DFT results

hybrid DFT (HSE06) predicts that a neutral oxygen vacancy (V_O) in Sc6Cu2O in P21/c (36-atom cell) has a calculated gap between filled and empty levels of 0.136 eV. hybrid DFT (HSE06) gives Ta4Ru3RhGa2Al2 in Imm2 a density of states within about 0.4 eV of the Fermi level of 0.361 states/eV per atom. DFT (r2SCAN) predicts that the (11-20) surface of YPtP in P-6m2 (6.1 Å film) has a mean distance to the nearest neighbour of 2.541 Å, a distance between the film's outermost nuclei of 4.444 Å and a shortest distance between two atoms of 2.346 Å. PET-OMat-S (machine-learned potential) gives Mo3WCo2Ni8Cu2 in I4/mmm a shear modulus (Hill average) of 63.57 GPa, a Young's modulus (Hill average) of 173.8 GPa, a highest zone-centre vibration of the computed cell of 256.5 cm⁻¹, an energy of mixing from W2CoNi4Cu and Mo2CoNi4Cu in the P4/mmm structure of 2.943 meV/atom, a Poisson's ratio (Hill average) of 0.367 and a longitudinal speed of sound in a polycrystal of 5.443 km/s. SevenNet-0 (machine-learned potential) gives NaReF6 in Fm-3m (remark: without LO-TO splitting) a top optical phonon of 634 cm⁻¹. LDA+U predicts that VSn2O6 in C2/m has a net moment of 0.11 μB per atom. hybrid DFT (HSE06) predicts that a gallium dopant on a silicon site (Ga_Si) (site 2 of 4) in Ba2Mg3Si4 in P-1 (1 in 16) has a density of states within about 0.4 eV of the Fermi level of 0.186 states/eV per atom. DFT (r2SCAN) gives the (110) surface of Sc8C2N3 in C2/m (16.6 Å film) a mean distance to the nearest neighbour of 2.197 Å, a distance between the film's outermost nuclei of 15.45 Å and a shortest distance between two atoms of 2.100 Å. DFT-LDA predicts that a platinum dopant on a gold site (Pt_Au) (site 2 of 4) in Au4AgCu2Sn5 in P3m1 (1 in 12) (remark: doubtful: it includes the strain energy of another functional's geometry) has a substitution energy of -0.81 eV. DFT (r2SCAN) gives scheelite-type BaWO4 in I41/a a lattice constant a of 5.653 Å, a lattice constant c of 12.66 Å, a density of 6.323 g/cm³, a mean distance to the nearest neighbour of 1.952 Å and a shortest distance between two atoms of 1.794 Å. When BaWO4 (I41/a) is measured, a = 5.61, c = 12.71 Å and the density is 6.4 g/cm³ (tetragonal). DFT (PBEsol) predicts that CsAgAu2Se2 in C2/m has a calculated widest gap near the Fermi level of 1.328 eV and a calculated gap between filled and empty levels of 1.328 eV. DFT (PBEsol) predicts that Ta2NiPd3Au2 in C222 has a density of states within about 0.4 eV of the Fermi level of 0.609 states/eV per atom, a shear modulus (Hill average) of 78.07 GPa, a Young's modulus (Hill average) of 210.5 GPa, a highest zone-centre vibration of the computed cell of 218.1 cm⁻¹, an energy of mixing from TaPd2Au and TaNi2Au in the I4/mmm structure of 22.46 meV/atom and a Poisson's ratio (Hill average) of 0.348.